{"compound": "monoclinic Mg4S2SeTe", "space_group": "P2/m, No. 10", "method": "DFT-PBE", "volume per atom [A^3/atom]": 21.2}
{"compound": "tetragonal cadmium zinc sulfide CdZnS2", "space_group": "P-4m2, No. 115", "method": "DFT-PBE", "lowest zone-centre optic mode frequency (negative when imaginary) [1/cm]": 69.87, "ε_∞ (isotropic average)": 6.122}
{"compound": "LuTe", "space_group": "P63/mmc", "method": "r²SCAN+SOC", "N(E) within ~0.2 eV of E_F [states/eV per atom]": 0.750, "average electron speed at the Fermi level [10⁵ m/s]": 4.130}
{"compound": "WMoTe4", "system": "sheet, +1% biaxial strain in its plane", "method": "DFT-PBEsol", "hole effective mass m_h* harmonically averaged over directions [m_e]": 0.517, "strain energy per atom [meV per atom]": 2.282, "mean normal membrane stress (tension positive) [N/m]": 1.074}
{"compound": "tetragonal Cd2SeTe", "space_group": "P-4m2, No. 115", "method": "PW91", "computed smallest direct gap [eV]": 0.471}
{"compound": "tetragonal Ca2SnGeF8", "space_group": "P4mm, No. 99", "system": "lattice parameters set to Sr2SnGeF8 values", "method": "PBE0@PBE", "computed band gap [eV]": 5.81}
{"compound": "tetragonal copper zinc gallium sulfide CuZn2GaS4", "space_group": "I-42m, No. 121", "system": "uniaxial strain ∥ [001]: +2%, transverse dimensions constant", "method": "PBE+D3(BJ)", "hole effective mass m_h* harmonically averaged over directions [m_e]": 0.442}
{"compound": "BiAs3SeTe5", "space_group": "Cm", "method": "DFT (LDA)", "remark": "doubtful: it includes the strain energy of another functional's geometry", "formation energy from the elements [eV/atom]": -0.03}
{"compound": "orthorhombic titanium niobium vanadium oxide Ti2NbVO8", "space_group": "Cmm2, No. 35", "system": "pressurized to 12 GPa", "method": "DFT-PBEsol", "unit-cell edge length a [Å]": 6.420, "lattice constant b [Å]": 6.441, "lattice parameter c [Å]": 5.851, "D_calc [g/cm3]": 5.046, "mean nearest-neighbor separation [Å]": 1.926, "d_min(Nb–first shell) [Å]": 1.952}
{"compound": "monoclinic YLuSi2O7", "space_group": "C2/m, No. 12", "method": "DFT-PBEsol", "hole effective mass m_h* harmonically averaged over directions [m_e]": 2.677}
{"compound": "rhombohedral cadmium magnesium sulfide CdMgS2", "space_group": "R3m, No. 160", "method": "DFT-PBE", "volume per atom [A^3/atom]": 24.6}
{"compound": "monoclinic scandium gallium aluminum nitride ScGaAl6N8", "space_group": "C2/m, No. 12", "system": "+0.75% equibiaxial strain in (100)", "method": "PET-OMat-S (machine-learned potential)", "volume per atom [A^3/atom]": 9.1}
{"compound": "orthorhombic bismuth titanium aluminum oxide Bi2TiAlO6", "space_group": "Amm2, No. 38", "method": "DFT-PBE", "remark": "doubtful: it includes the strain energy of another functional's geometry", "formation energy from the elements [eV/atom]": -2.01}
{"compound": "orthorhombic CsTlP2S6", "space_group": "Imm2, No. 44", "method": "PET-OMat-S+D3(BJ) (machine-learned potential)", "volume per atom [A^3/atom]": 26.9}
{"compound": "GaAl2AsSb2", "space_group": "Imm2", "system": "at 6 GPa", "method": "DFT-PBEsol", "volume per atom [A^3/atom]": 24.7}
{"compound": "cubic strontium titanium trioxide", "space_group": "Pm-3m, No. 221", "system": "uniaxial strain ∥ [001]: -1.5%, transverse dimensions constant", "method": "rigid-ion Morse (force field)", "lowest zone-centre optic mode frequency (negative when imaginary) [1/cm]": 174.9}
{"compound": "monoclinic indium gallium aluminum nitride In2GaAl3N6", "space_group": "Cm, No. 8", "system": "+1.5% equibiaxial strain in (001)", "method": "PET-MAD-S 1.6 (machine-learned potential)", "strain energy per atom [meV per atom]": 5.571, "half-trace of the in-plane stress tensor (compression negative) [GPa]": 4.794}
{"compound": "Pt5HgP", "space_group": "P4/mmm", "system": "+3.6% biaxial strain in the (001) plane, other dimensions held", "method": "optB88-vdW", "N(E) within ~0.2 eV of E_F [states/eV per atom]": 0.575}
{"compound": "low quartz (silicon(IV) oxide)", "system": "-1.2% equibiaxial strain in (10-10)", "expt.": "unstrained SiO2 (P42/mnm): optical gap = 8.75 eV (single crystal, 290 K, optical absorption threshold)", "method": "DFT-PBE", "computed smallest direct gap [eV]": 5.923}
{"compound": "CoNiGe4", "space_group": "R-3m", "system": "+1% uniaxial strain along [0001]", "method": "DFT-PBEsol", "volume per atom [A^3/atom]": 14.8}
{"compound": "L12 Ni3Pt", "space_group": "Pm-3m", "expt.": "saturation moment per atom = 0.415 μB (Cu3Au type, 0 K, ordered state)", "method": "DFT-PBEsol", "magnetic moment [Bohr magnetons per atom]": 0.63}
{"compound": "trigonal gallium aluminum arsenide Ga2AlAs3", "space_group": "P3m1, No. 156", "system": "lattice parameters set to Ga2AlP3 values", "method": "DFT-PBEsol", "lowest zone-centre optic mode frequency (negative when imaginary) [1/cm]": 41.69}
{"compound": "TiTaSiGe", "space_group": "Pmmm", "system": "-1% biaxial strain in the (001) plane", "method": "DFT-PBE", "N(E) within ~0.2 eV of E_F [states/eV per atom]": 0.490, "strain energy per atom [meV per atom]": 1.914, "half-trace of the in-plane stress tensor (compression negative) [GPa]": -1.846}
{"compound": "hexagonal La2O3", "space_group": "P-3m1", "system": "-0.75% biaxial strain in the (10-10) plane", "method": "DFT-PBEsol", "remark": "doubtful", "m_e* [m_e]": 1.26}
{"compound": "hexagonal AlB7N8", "space_group": "P-6m2, No. 187", "system": "pressurized to 1 GPa", "method": "GLLB-SC", "computed band gap [eV]": 4.93}
{"compound": "Pb3SnSeTe3", "space_group": "P4/mmm", "method": "DFT-PBE", "K_0 [GPa]": 41}
{"compound": "fcc palladium", "system": "under uniaxial strain of -0.5% in the [111] direction", "method": "RPBE", "N(E) within ~0.2 eV of E_F [states/eV per atom]": 2.299, "average electron speed at the Fermi level [10⁵ m/s]": 2.599, "strain energy per atom [meV per atom]": 0.213, "uniaxial stress (+ tensile, − compressive) [GPa]": -0.917}
{"compound": "SnGe", "space_group": "I-4m2", "system": "at 4 GPa", "method": "GFN1-xTB (tight binding)", "volume per atom [A^3/atom]": 19.3}
{"compound": "trigonal cadmium zinc selenide CdZnSe2", "space_group": "P3m1, No. 156", "method": "DFT-PBEsol", "K_0 [GPa]": 56}
{"compound": "TiAl", "space_group": "R-3m", "method": "DFT-r2SCAN", "N(E) within ~0.2 eV of E_F [states/eV per atom]": 1.042, "average electron speed at the Fermi level [10⁵ m/s]": 2.994}
{"compound": "orthorhombic ScB3N4", "space_group": "Pmm2, No. 25", "system": "lattice parameters set to AlB3N4 values", "method": "DFT (LDA)", "N(E) within ~0.2 eV of E_F [states/eV per atom]": 0.241}
{"compound": "WMoSe4", "system": "sheet", "method": "DFT-PBE", "electron affinity [eV]": 3.54}